Computed values

r2SCAN predicts that CaZnSi (space group #187) has a theoretical density of 3.46 g cm⁻³, an E$_{compound}$ − E$_{competing}$ phases of 40 meV atom⁻¹, a crystal binding energy relative to isolated atoms of 3.23 eV/atom and a N(E$_F$) of 0.36 per eV per atom.
r2SCAN predicts that YCu4Au8 (space group I4/mmm) has a theoretical density of 14.73 g cm⁻³, an E$_{compound}$ − E$_{competing}$ phases of -5 meV atom⁻¹, a crystal binding energy relative to isolated atoms of 3.88 eV/atom and a N(E$_F$) of 0.29 per eV per atom.
an optimally tuned hybrid (PBE-based, with a spin-orbit correction) gives Ti$_3$Sn$_2$O$_{10}$ (space group #35) a calculated lowest direct band gap minus fundamental band gap from the optimally tuned hybrid of 0.00 eV.
RPBE predicts that Hf$_4$BN$_2$ (023) (space group #63) (slab: large) has a Cl adsorption energy (RPBE) of -2.88 eV.
r2SCAN+rVV10 gives RuZn16Sn15Sb16As16 (space group P1) a magnetic moment of 0.00 Bohr magnetons per atom.
r2SCAN+rVV10 gives Sm$_2$InTe (space group #166) a formation energy of -1.10 eV/atom.
r2SCAN+rVV10 gives Ba$_8$As$_5$Cl (space group #82) a magnetic moment of 0.00 Bohr magnetons per atom.
r2SCAN+rVV10 gives Tl$_2$Cu$_2$SnTe$_4$ (112) (space group #72) a work function Φ of 4.74 eV.
r2SCAN predicts that La$_3$Ni$_3$Sn (space group #63) has a compression modulus of 69 GPa.
r2SCAN gives Bi7WSi8O28 (space group P1) a theoretical density of 6.61 g cm⁻³, an E$_{compound}$ − E$_{competing}$ phases of 117 meV atom⁻¹ and a crystal binding energy relative to isolated atoms of 5.43 eV/atom.
r2SCAN predicts that the (0001) surface of NaTlNiF6 (space group P-31c) has an ionization energy of 6.20 eV.
r2SCAN gives LuAlO3 (space group Pnma) a magnetic moment of 0.00 Bohr magnetons per atom.
optB86b-vdW predicts that β-SnSe (space group Cmcm) has a V/N of 26.6 A^3/atom. In the lab, SnSe (Fm-3m) shows a volume of 27.27 Å³/atom (diffraction).
r2SCAN+rVV10 gives ZrW2 (space group Fd-3m) a theoretical density of 13.82 g cm⁻³, an E$_{compound}$ − E$_{competing}$ phases of -122 meV atom⁻¹, a crystal binding energy relative to isolated atoms of 7.71 eV/atom and a N(E$_F$) of 0.39 per eV per atom. Measurements on it find a density of 14.31 g/cm³ (Cu2Mg type).
HSE06 gives Tl$_9$SmTe$_6$ (space group #87) (remark: 4f levels left out) a calculated band-gap energy of 0.75 eV.
r2SCAN predicts that Zr$_3$FeN (130) (space group #63) has a work function Φ of 3.75 eV.
r2SCAN gives Y$_3$In (20$\bar{2}$1) (space group #194) a work function Φ of 3.30 eV.
r2SCAN predicts that Au$_6$InAl$_2$ (10$\bar{1}$) (space group #15) has a surface energy of 0.79 J/m².
r2SCAN predicts that the (001) surface of PrScGe (space group I4/mmm) has a surface energy of 0.72 J/m².
HSE06 predicts that GdMnO$_4$ (space group #141) has a calculated band-gap energy of 3.19 eV.
r2SCAN+rVV10 predicts that the point defect V$_{Zn}^{0}$ in Tb$_2$AgZn (space group #123) (remark: 4f moments left out) has a net magnetic moment of the vacancy supercell relative to the pristine supercell of 0.00 μB.
HSE06 predicts that Bi$_7$RhBr$_8$ (space group #14) has a calculated minimum vertical gap between the valence and conduction bands of 1.45 eV and a calculated electronic band gap E$_g$ with SOC included of 1.09 eV.
the study of doping limits (r2SCAN, against HSE06's band edges) gives SrZrO$_3$ (space group #62) an n-type dopability limit below the conduction-band minimum (CBM) of -0.37 eV.
r2SCAN+rVV10 predicts that rhombohedral Bi$_2$Se$_3$ has an elongation of the equilibrium morphology of 1, a flatness of the equilibrium crystal habit of 2.918, a dominant facet family's share of the equilibrium crystal shape (ECS) area of 55 %, a weighted surface energy of the Wulff shape of 0.29 J/m² and an E$_{form}$ (5 nm NP) of -0.355 eV/atom.
r2SCAN+rVV10 gives Eu$_2$PdGe (space group #38) a site magnetic moment (max.) of 6.80 μB, a magnetization of 1.62 T, an absolute spin polarisation at the Fermi level of 62 % and a lowest energy among non-FM spin configurations, referenced to FM of 16 meV per magnetic atom.
r2SCAN+rVV10 gives ordered CuGa$_{0.5}$Al$_{0.5}$SeS (space group #5) a V/N of 19.8 A^3/atom.
r2SCAN predicts that HfTi$_4$N$_4$ (space group #87) has a V/N of 10.9 A^3/atom.
DD-RSH-CAM with spin-orbit coupling gives ordered CdSe$_{0.25}$S$_{0.75}$ (space group #31) a calculated E$_g$^dir − E$_g$ (DD-RSH-CAM) of 0.00 eV.
r2SCAN gives La$_2$Pd$_4$Ga$_3$ (021) (space group #64) a work function Φ of 3.11 eV.
r2SCAN gives Pt2AgH2 (space group I4/mmm) a magnetic moment of 0.00 Bohr magnetons per atom.
r2SCAN+rVV10 gives CuPN2 (space group I-42d) a formation energy of -0.33 eV/atom.
r2SCAN gives Zr35Ti36OsAl36 (space group R-3m) (no spin) a theoretical density of 5.08 g cm⁻³, a crystal binding energy relative to isolated atoms of 5.04 eV/atom and a N(E$_F$) of 0.891 per eV per atom.